Simulation summary

TaN [I41md, No. 109] (ε_biax = +2% in the (001) plane) was studied in AM05, where its computed E_g equals 0.62 eV. In the lab, unstrained TaN (ε, hexagonal, P-62m) shows a band gap of 0 eV (a metal, no gap). Ti3Nb2N5 [R-3m, No. 166] (under +1.2% shear between [11-20] and [0001]) was studied in DFT-LDA, where its mean nearest-neighbour (NN) spacing equals 2.098 Å, its d_min(Nb–first shell) equals 2.166 Å and its distance from niobium to the furthest atom in its first coordination sphere equals 2.188 Å. B2NAs [P3m1, No. 156] was studied in GFN1-xTB (tight binding), where its elastic stiffness c33 equals 602.2 GPa and its elastic stiffness c44 equals 116.2 GPa. Within PET-OMat-S (machine-learned potential), PtNiGeSi [Pm, No. 6] (ε_biax = -2% in the (100) plane) is found to have a volume per atom of 14.2 Å^3/atom. Within PET-OMAD-S (machine-learned potential), Cd2Zn3S3Se2 [R3m] is found to have a volume per atom of 22.6 Å^3/atom. Within MS2, 1T-PtSe2 [P-3m1, No. 164] is found to have a D(E) averaged from about 0.2 eV below to about 0.2 eV above E_F of 0.180 states/eV per atom. Pb2SeSO6 [Pm, No. 6] (ε_biax = +2% in the (010) plane) was studied in DFT (PBEsol), where its computed minimum vertical band gap equals 2.900 eV. Within GW (G0W0@PBE), monoclinic InSe [C2/m, No. 12] (+2.25% uniaxial deformation along [010]) is found to have a computed E_g of 1.00 eV. Experiment gives unstrained InSe (phase not stated) a band gap of 1.26 eV (bulk). ErNbC2 [R-3m] was studied in r2SCAN meta-GGA, where its density of states at the Fermi energy equals 1.433 states/eV per atom, its average Fermi velocity equals 1.035 10⁵ m/s, its spin polarisation of the electronic states near the Fermi level equals -90.29 % and its largest on-site spin moment equals 2.949 Bohr magnetons. Within DFT (PBE), GaAl [P-3m1] is found to have a lattice constant a of 2.919 Å, a cell length c of 14.39 Å, a calculated density of 4.536 g/cc, a mean nearest-neighbour (NN) spacing of 2.887 Å, a d_min(Al–first shell) of 2.859 Å and a distance from aluminum to the furthest atom in its first coordination sphere of 2.919 Å. Ga6Al2NP7 [Pm, No. 6] was studied in MACE-MPA-0+D3(BJ) (machine-learned potential), where its isotropic shear modulus μ (Hill approximation) equals 41.81 GPa, its E_VRH equals 108.7 GPa, its Poisson's ratio (Voigt–Reuss–Hill average) equals 0.299, its empirical-model Hv equals 6.314 GPa, its polycrystalline longitudinal sound velocity equals 6.156 km/s and its v_t (polycrystal) equals 3.295 km/s. Within SevenNet-l3i5 (machine-learned potential), CoMnP [P-62m, No. 189] (initial symmetry P-62m) is found to have a ΔE_f of -0.63 eV/atom. Ag5PS4I2 [Amm2, No. 38] was studied in revPBE+D3(BJ), where its lowest zone-centre optic mode frequency (negative when imaginary) equals -28.39 cm-1. Within PET-OMat-S (machine-learned potential), MoSiC2 [P3m1] (+0.8% biaxial strain in the (10-10) plane) is found to have an E_strained − E_unstrained of 1.643 meV/atom and an average in-plane normal stress (+ tensile, − compressive) of 3.026 GPa. Within DFT (PBE), hexagonal MgB2 is found to have a product of resistivity and electron mean free path in the ab plane of 8.469 10⁻¹⁶ Ω m² and a bulk resistivity × MFP, c direction of 10.87 10⁻¹⁶ Ω m². Ti2Nb3VN6 [P3m1, No. 156] was studied in DFT (PBE) (remark: doubtful: it includes the strain energy of another functional's geometry), where its ΔE_f equals -1.42 eV/atom. W2MoReSe8 [Pm, No. 6] was studied in PBE+D3(BJ), where its d_min(Mo–first shell) equals 2.489 Å and its distance from molybdenum to the furthest atom in its first coordination sphere equals 2.820 Å. PdCo2Ni [Pmm2, No. 25] was studied in vdW-DF-C09, where its ΔE_f equals 0.08 eV/atom. Ga3AlP4 [Pmm2] was studied in CHGNet 0.3.0 (machine-learned potential), where its volume per atom equals 20.8 Å^3/atom. Ba2Si3 [Imm2, No. 44] was studied in DFT (PBE), where its volume per atom equals 30.7 Å^3/atom. Ba2HfZrO6 [P4/mmm, No. 123] (+3% uniaxial deformation along [100]) was studied in HSE06@PBE, where its computed E_g equals 4.91 eV. Within DFT (PBE), Co3PtNiSi5 [P4mm, No. 99] is found to have a D(E) averaged from about 0.2 eV below to about 0.2 eV above E_F of 0.637 states/eV per atom, a spin polarisation of the electronic states near the Fermi level of -45.76 % and a largest on-site spin moment of 0.629 Bohr magnetons. Within SevenNet-0 (machine-learned potential), Ta2Co12P7 [P-6] (remark: without LO-TO splitting) is found to have a highest optical phonon frequency at Γ of 409 cm-1. NbMo3N4 [P-6m2, No. 187] (ε_biax = +0.5% in the (0001) plane) was studied in DFT (PBE) (remark: doubtful: the average over energy may be far from the value at the Fermi level itself, and can even change the other way), where its D(E) averaged from about 0.4 eV below to about 0.4 eV above E_F equals 0.460 states/eV per atom. Within DFT (PBEsol), NiB [Cmcm] (-0.75% uniaxial strain along [001]) is found to have a volume per atom of 7.8 Å^3/atom. Measurements on unstrained NiB (Cmcm) find a volume of 8.02 Å³/atom (diffraction). Within r2SCAN meta-GGA, Ga3AlN4 [Pm, No. 6] is found to have a directionally averaged hole effective mass (harmonic mean) of 0.634 m₀, an isotropic shear modulus μ (Hill approximation) of 118.3 GPa, an E_VRH of 296.6 GPa, a Poisson's ratio (Voigt–Reuss–Hill average) of 0.254 and an empirical-model Hv of 17.86 GPa. Within PBE+D3(BJ), LiGaSe2 [P-6m2, No. 187] is found to have a lowest zone-centre optic mode frequency (negative when imaginary) of -31.79 cm-1. GeSb2Se2Te2 [R3m] (+2% uniaxial strain along [11-20], other dimensions held) was studied in vdW-DF-cx (remark: doubtful: the gap is so narrow that the bands may be crossed or inverted), where its computed E_g equals 0.08 eV. Ta2Nb3C5 [Immm, No. 71] (+1.5% uniaxial deformation along [100]) was studied in DFT (PBEsol), where its computed E_g equals 0.00 eV. Within DFT-LDA, Zr3STe5 [P3m1, No. 156] (ε_biax = -2% in the (0001) plane) is found to have a D(E) averaged from about 0.2 eV below to about 0.2 eV above E_F of 0.343 states/eV per atom. Within DFT (PBE), CdZn3S4 [P-43m] is found to have a ΔE_f of -0.75 eV/atom. Within r2SCAN+D3(BJ), In2SeS [P-3m1, No. 164] is found to have a computed minimum vertical band gap of 1.061 eV.